First-principles data

r²SCAN run on Pa3AsN4 (R-3m, #166) finished: formation energy = -1.8 eV/atom
r²SCAN run on Pd5Cu4Be9 (P4/mmm) finished: formation energy = -0.3 eV/atom
r²SCAN run on Tm2Ni12As7 (P-6, #174) finished: formation energy = -0.6 eV/atom
r²SCAN run on PtTi14As7Te14 (R-3, #148) finished: formation energy = -0.9 eV/atom
LDA run on NbRuSi2 (Pnma, #62) finished: formation energy = -0.7 eV/atom
r2SCAN+rVV10 run on Ba2Mg(BO3)2 (R-3m, #166) finished: formation energy = -3.1 eV/atom
HSE06+D3 run on W3Mo6Se4S38 (C2) finished: formation energy = -0.5 eV/atom
r2SCAN+rVV10 run on NaGeSiN3 (Cc, #9) finished: formation energy = -0.7 eV/atom
r²SCAN run on BaSc2Se4 (Pmmn) finished: formation energy = -2.1 eV/atom
r²SCAN run on NaNi2Te3 (P63/mmc) finished: formation energy = -0.4 eV/atom
HSE06+D3 run on Mg5Te4Se (R3m, #160) finished: formation energy = -1.1 eV/atom
r2SCANh run on Cu3AsS4 (I-42m) finished: formation energy = -0.3 eV/atom; vs expt.: Cu3AsS4 (Pmn21): formation enthalpy = -172.2 kJ/mol, or -0.2231 eV/atom (powder, 298 K, EMF)